compound	space group	system	functional	theoretical lowest direct bandgap [eV]	measured
MgCaAsO4F	C2/c, No. 15	external pressure of 8 GPa	RS-DDH	8.350	-
SrMg2SbBi	P3m1, No. 156	constrained to the BaMg2SbBi lattice	HSE06	1.262	-
alpha-SnS	Pnma, No. 62	external pressure of 3 GPa	r2SCAN50	3.114	SnS (orthorhombic puckered-layer (Pmcn), Pnma) at ambient pressure: smallest direct gap = 1.28 eV (300 K, polarized reflection/transmission)
In2GaScS6	Pm, No. 6	constrained to the ScGaBi2S6 lattice	DD-RSH-CAM	3.068	-